r2SCAN meta-GGA gives HfZr3C4 (space group Pm-3m, #221) a density ρ of 8.033 g/cm^3, an average nearest-neighbor distance ⟨dNN⟩ of 2.347 angstrom, an a-axis length of 4.694 angstrom and a ⟨dNN⟩ (Zr site, 6-fold coordination) of 2.347 angstrom.
HSE06 hybrid DFT predicts that In2Al2AsSb3 (space group R3m) has a theoretical Eg of 0.42 eV.
r2SCAN meta-GGA predicts that Ag5In (space group P-62m, #189) has a product of resistivity and electron mean free path along the c direction of 9.350 10⁻¹⁶ Ω m².
HSE06 hybrid DFT predicts that Gd2Cu2GeSn (space group P-6m2, #187) has a heat of formation of -0.66 eV atom⁻¹.
GGA-PBEsol predicts that TiCr5 (space group C2/m, #12) has a theoretical Eg of 0.00 eV.
r2SCAN meta-GGA gives RbKPb2S3 (space group Cm) a hole effective mass mh* harmonically averaged over directions of 0.534 m₀ and a highest phonon frequency at q = 0 for the cell used in the calculation of 264.8 cm⁻¹.
r2SCAN meta-GGA predicts that Ti8Pb3Ge (space group Imm2, #44) has a heat of formation of -0.23 eV atom⁻¹.
GGA-PBEsol predicts that Sn2Pt2S7Te (space group Cm, #8) has a hole effective mass mh* harmonically averaged over directions of 0.349 m₀, a VRH shear modulus G of 26.37 GPa, a Young's modulus (Voigt–Reuss–Hill average) of 65.68 GPa, a Poisson's ratio (Hill) of 0.245 and an aggregate compressional wave velocity VP of 3.628 km/s.
r2SCAN meta-GGA gives In2Ga2P3As (space group Cmm2, #35) a mean atomic volume of 23.5 A^3/atom.
GGA-PBEsol predicts that Ni2CuAl (space group I4/mmm, #139) has a DOS near EF (about ±0.2 eV) of 0.326 states/eV per atom, an average Fermi velocity of 6.727 10⁵ m/s, a VRH shear modulus G of 80.24 GPa, a Young's modulus (Voigt–Reuss–Hill average) of 210.7 GPa, a stiffness matrix element C11 of 275.4 GPa and a stiffness matrix element C12 of 119.5 GPa.
DD-PBE0 gives ZnHgO2 (space group C2/c) (-1.5% biaxial strain in the (001) plane) a theoretical Eg of 2.25 eV.
HSE06 hybrid DFT predicts that AgSO4 (space group P-1, #2) (remark: doubtful) has a theoretical Eg of 0.99 eV.
Experimentally, GaN (P63mc) has a thermal conductivity of 2 W/(cm K) (single crystal, 1e+18 carriers per cm³, in the basal plane, 298 K, n-type, laser flash) and a thermal conductivity of 2 W/(cm K) (single crystal, 1e+18 carriers per cm³, along c, 298 K, n-type, laser flash). Experimentally, unstrained GaN (wurtzite, P63mc) has a thermal conductivity of 2.3 W/(cm K). r2SCAN meta-GGA gives wurtzite GaN (space group P63mc, #186) (+4.5% shear strain between [11-20] and [1-100]) a lowest zone-centre optic mode frequency (negative when imaginary) of 140.0 cm⁻¹, a mean phonon thermal conductivity κph at a temperature of 300 K of 218.2 W m⁻¹ K⁻¹, a κ_lat ⊥ c at 300 K of 222.6 W m⁻¹ K⁻¹, a phonon thermal conductivity along the c-axis at 300 K of 209.4 W m⁻¹ K⁻¹ and a direction-averaged lattice contribution to the thermal conductivity at 300 K with every element isotopically pure of 299.6 W m⁻¹ K⁻¹.
PET-OMat-S (machine-learned potential) gives Cd5Hg2S6Se (space group Imm2, #44) (+1% uniaxial strain along [100]) (remark: without LO-TO splitting) a highest Γ-point phonon frequency of 266 cm⁻¹.
HSE06 hybrid DFT predicts that Hg3Zn5S5Se3 (space group P3m1) (-1.2% biaxial strain in the (0001) plane) has a theoretical Eg of 0.67 eV.
Experiment gives unstrained ZnTe (F-43m) a volume of 28.22 Å³/atom (diffraction). DFT-LDA gives ZnTe (space group P6422) (-2.4% biaxial strain in the (11-20) plane) a mean atomic volume of 23.6 A^3/atom.
r2SCAN meta-GGA gives La2PdZnAs2O2 (space group P-4m2, #115) a theoretical Eg of 0.00 eV.
GGA-PBEsol predicts that CsKPbF6 (space group P312, #149) (remark: doubtful: two programs disagree under PBEsol) has a hole effective mass mh* harmonically averaged over directions of 5.583 m₀.
r²SCAN+D3(BJ) gives YZr4O9 (space group P1, #1) a DOS near EF (about ±0.4 eV) of 0.301 states/eV per atom.
r2SCAN meta-GGA predicts that Cd5MgS4Te2 (space group Pmm2) has a density ρ of 4.795 g/cm^3, an average nearest-neighbor distance ⟨dNN⟩ of 2.580 angstrom, an a-axis length of 4.306 angstrom, a b lattice parameter of 12.95 angstrom, a length of lattice vector c of 6.025 angstrom and a mean separation ⟨d⟩ between tellurium and its 4 closest neighbors of 2.785 angstrom.
HISS gives NiB2 (space group Pmmn) a theoretical Eg of 0.00 eV.
DFT-LDA gives MgCd4Se5 (space group R3m, #160) (-2.4% biaxial strain in the (0001) plane) a theoretical direct gap Eg,dir of 0.575 eV.
r2SCAN meta-GGA predicts that Cd3Ga3As3SeS2 (space group Cm, #8) has a mean atomic volume of 24.4 A^3/atom.
HSE06 hybrid DFT predicts that BaMgPH (space group P63mc) (-3% biaxial strain in the (0001) plane) has a lowest zone-centre optic mode frequency (negative when imaginary) of 68.42 cm⁻¹.
r2SCAN meta-GGA predicts that CsRbK2Zn2O4 (space group Amm2) has a mean separation ⟨d⟩ between cesium and its 5 closest neighbors of 2.925 angstrom.
GGA-PBEsol gives Ca2AuO2I (space group R-3m, #166) a stiffness matrix element C13 of 32.38 GPa, a stiffness matrix element C33 of 106.2 GPa, a stiffness matrix element C44 of 16.33 GPa, a Poisson's ratio (Hill) of 0.325, an aggregate compressional wave velocity VP of 3.929 km/s and a shear sound speed (polycrystalline) of 1.999 km/s.
Stillinger-Weber (force field) predicts that Zn2STe (space group R3m) has a lowest zone-centre optic mode frequency (negative when imaginary) of 49.36 cm⁻¹.
EAM (force field) predicts that MoPt2Cu (space group P4/mmm, #123) has a VRH shear modulus G of 47.28 GPa, a Young's modulus (Voigt–Reuss–Hill average) of 131.2 GPa, a stiffness matrix element C11 of 297.0 GPa, a stiffness matrix element C12 of 122.3 GPa, a stiffness matrix element C13 of 179.5 GPa and a stiffness matrix element C33 of 207.4 GPa.
r2SCAN meta-GGA predicts that ZrIr2In (space group I4/mmm, #139) has a mean atomic volume of 17.1 A^3/atom.
HSE06 hybrid DFT gives ZnCdTe2 (space group Pmc21) a heat of formation of -0.59 eV atom⁻¹.
r2SCAN meta-GGA predicts that Zr2NbAu (space group P4/mmm) has a mean atomic volume of 20.0 A^3/atom.
HSE06 hybrid DFT predicts that Ta2W (space group P4/nmm, #129) has a DOS near EF (about ±0.2 eV) of 0.693 states/eV per atom.